Calculated properties

Task: estimate the PBEsol result for CdTiTeO₆ (space group P3̄1c, #163).
Answer: mean atomic volume 12.3 Å³ per atom

Q: What does SevenNet-l3i5 (machine-learned potential) give for strontium copper tungstate (space group C2/m, #12) (remark: without LO-TO splitting)?
A: The maximum zone-center phonon frequency (no LO-TO splitting) is 774 cm⁻¹.
In the lab, Sr2CuWO6 (I4/m) shows a highest zone-centre phonon of 857 cm⁻¹ (polycrystal, 295 K, Raman).

Q: What does r2SCAN give for BaPdAgGa (space group R3m, #160)?
A: The second-order elastic constant C13 is 30.92 GPa, the second-order elastic constant C33 is 72.15 GPa, the second-order elastic constant C44 is 12.78 GPa, the ν_VRH is 0.341, the longitudinal wave speed c_L in a polycrystal is 3.345 km/s and the S-wave velocity of the polycrystalline material is 1.644 km/s.

Task: estimate the PET-OMat-S (machine-learned potential) result for IrAlF₆ (space group R3̄, #148).
Answer: mean atomic volume 12.1 Å³ per atom

Q: What does HSE06 give for Ga₂B₃N₅ (space group Cm, #8) (-0.75% isotropic strain within the (010) plane)?
A: The theoretical smallest direct gap is 5.186 eV, the strain energy is 2.403 meV per atom and the mean biaxial stress (tension positive) is -5.866 GPa.

Q: What does PBEsol give for MgTaPt₆ (space group P4/mmm, #123)?
A: The bulk elastic modulus is 246 GPa.

Task: estimate the v2-sregTM result for layered perovskite Sr₂MoO₄.
Answer: theoretical band gap E_g 0.00 eV
Measurements on it find a band gap of 0 eV (a metal, no gap).

Q: What does rVV10 give for C₈H₇BrO₂ (space group P1̄, #2)?
A: The formation energy is -0.32 eV atom⁻¹.

Q: What does GFN1-xTB (tight binding) give for Pb₇Se₃Te₄ (space group R3m, #160)?
A: The mean atomic volume is 28.3 Å³ per atom.

Task: estimate the LDA result for IrRuNi4Al6 (space group I4mm).
Answer: electronic density of states near the Fermi level (within about 0.4 eV) 0.409 states/eV per atom

Task: estimate the WC result for AgCu2O4 (space group Imma).
Answer: electronic density of states near the Fermi level (within about 0.4 eV) 0.463 states/eV per atom

Q: What does PBEsol give for NbFe₂B₄ (space group Immm, #71)?
A: The formation energy is -0.59 eV atom⁻¹.

Task: estimate the HSE06 result for UPd₂Ge₂ (space group I4/mmm, #139).
Answer: electronic density of states near the Fermi level (within about 0.4 eV) 0.578 states/eV per atom and maximum local spin moment 2.675 μ_B
Experiment gives it an ordered moment of 2 μB (ThCr2Si2 type, for U).

Q: What does r2SCAN give for Nb₂MoGe₂Si₄ (space group C2, #5) (at 6 GPa)?
A: The mean atomic volume is 14.2 Å³ per atom.

Q: What does HSE06 give for Al4SiC4 (space group P63mc) (-2% uniaxial strain along [0001])?
A: The theoretical smallest direct gap is 2.667 eV, the strain energy is 5.745 meV per atom and the longitudinal stress in uniaxial tension (+) or compression (−) is -8.346 GPa.
Experiment gives unstrained Al4SiC4 (hexagonal wurtzite-type Al4SiC4, P63mc) a smallest direct gap of 3.2 eV (phase modulated spectroscopic ellipsometry).

Q: What does r2SCAN give for ordered Mg₀.₂₅Cd₀.₇₅Se₀.₇₅Te₀.₂₅ (space group Pmm2, #25)?
A: The maximum distance from Cd to its first-shell neighbors is 2.993 Å.

Task: estimate the r2SCAN result for c-Zr3N4 (space group I-43d).
Answer: theoretical band gap E_g 1.01 eV
As measured, Zr3N4 (I-43d) has a band gap of 1.6 eV (cubic (c-Zr3N4)).

Q: What does LDA give for AgPbOBr (space group P4/nmm, #129) (at 3 GPa)?
A: The theoretical band gap E_g is 0.34 eV.

Q: What does PET-MAD-S 1.6+D3(BJ) (machine-learned potential) give for PbHg2ZnTe4 (space group P-4m2)?
A: The mean atomic volume is 35.7 Å³ per atom.

Task: estimate the vdW-DF2 result for Rh2CoSb (space group I4/mmm).
Answer: magnetization M 0.48 μB/atom
Experimentally, it has a saturation moment per atom of 0.65 μB (tetragonal D0_22 Heusler, single crystal, 2 K, magnetometry).

Task: estimate the r2SCAN result for Mg₄RhPd₂Ag (space group R3̄m, #166) (+3% (0001) biaxial strain, out-of-plane dimension fixed).
Answer: electronic density of states near the Fermi level (within about 0.2 eV) 0.416 states/eV per atom, strain energy 19.89 meV per atom and mean biaxial stress (tension positive) 6.288 GPa

Task: estimate the LDA result for ordered Na₀.₂₅Li₀.₇₅HSe (space group P2, #3).
Answer: theoretical band gap E_g 2.49 eV

Task: estimate the r2SCAN result for Mn₂NiAl₃ (space group P4/mmm, #123).
Answer: electronic density of states near the Fermi level (within about 0.2 eV) 0.436 states/eV per atom, spin polarisation of the electronic states near the Fermi level -12.73 % and maximum local spin moment 2.880 μ_B

Q: What does PBEsol give for C11b Cr₂Al (+1% uniaxial strain parallel to [001])?
A: The electronic density of states near the Fermi level (within about 0.2 eV) is 0.863 states/eV per atom, the average v_F is 2.728 10⁵ m/s, the strain energy is 0.877 meV per atom and the longitudinal stress in uniaxial tension (+) or compression (−) is 2.341 GPa.

Q: What does PET-MAD-S 1.6 (machine-learned potential) give for Tl₂GeSe₃ (space group P1̄, #2) (+1.5% isotropic strain within the (001) plane)?
A: The mean atomic volume is 31.0 Å³ per atom.

Q: What does HSE12s give for RuSn₂ (space group Fm3̄m, #225)?
A: The electronic density of states near the Fermi level (within about 0.2 eV) is 0.626 states/eV per atom, the average v_F is 7.199 10⁵ m/s, the shear modulus (VRH average) is 31.60 GPa, the Hill-averaged Young's modulus is 87.56 GPa, the second-order elastic constant C11 is 172.5 GPa and the second-order elastic constant C12 is 104.8 GPa.

Q: What does SCAN give for RuAgF₆ (space group R3̄, #148) (+2.4% strain along the [0001] axis, no transverse cell relaxation) (remark: doubtful: the run may have ended in a false, metastable or unconverged electronic or spin state)?
A: The magnetization M is 0.06 μB/atom.

Q: What does BEEF-vdW give for Sc₃CuZn₂CdSi₂ (space group Amm2, #38) (remark: doubtful: it includes the strain energy of another functional's geometry)?
A: The formation energy is -0.48 eV atom⁻¹.

Q: What does PBEsol give for Mo₂Co₃ (space group R3̄m, #166)?
A: The electronic density of states near the Fermi level (within about 0.2 eV) is 1.235 states/eV per atom, the spin polarisation of the electronic states near the Fermi level is -22.31 % and the maximum local spin moment is 1.450 μ_B.

Q: What does SevenNet-0 (machine-learned potential) give for MgTiPd₄ (space group Cmmm, #65) (remark: doubtful: it relaxed to a cell whose proportions differ from the given one's by over 8%)?
A: The bulk elastic modulus is 139 GPa.

Q: What does PBEsol+DMFT give for Fe₅CoPd₂Ni₂ (space group P4/mmm, #123) (-2% isotropic strain within the (001) plane)?
A: The largest paramagnetic-state d-shell local moment at long times is 2.546 μ_B and the maximum instantaneous local moment of a d shell is 2.767 μ_B.

Task: estimate the r2SCAN result for Nb₅Au (space group C2/m, #12).
Answer: electronic density of states near the Fermi level (within about 0.2 eV) 0.897 states/eV per atom